Computed values

At the vdW-DF3-opt2 level, rhombohedral Sr₂Sb (#166) shows a formation energy of -0.71 eV per atom.

At the HSE06 level, tetragonal Bi₂CoFeO₆ (#99) shows a computed band gap of 2.67 eV.

At the an optimally tuned hybrid with spin-orbit coupling level, cubic SrTiO3 (Pm-3m) shows a computed band gap of 3.61 eV. Measurements on it find a band gap of 3.2 eV (bulk).

According to ensemble Monte Carlo (on r²SCAN's valleys corrected by HSE06), orthorhombic perovskite calcium titanium trioxide (bands: hse06, direction: fastest, kelvin: 300, field: 100, length: 50) (remark: with imaginary phonons left out, still rising where the simulation ends) has a maximum drift velocity of electrons of 0.92 10⁷ cm/s.

At the r2SCAN level, a tetragonal Hf₅Ru₃(104) slab (#123) shows a work function of 4.42 eV.

According to HSE06, triclinic Nd₂Mo₄O₁₅ (#2) has a volume of 15.9 Å³ per atom. Experimentally, it has a volume of 15.67 Å³/atom (diffraction).

At the r2SCAN level, Y36Mo5SeO72 (P-1) shows a volume of 13.4 Å³ per atom.

At the r2SCAN level, orthorhombic Er₂Ir₂Al (#71) (remark: 4f moments left out) shows a magnetic moment of 0.00 μB per atom.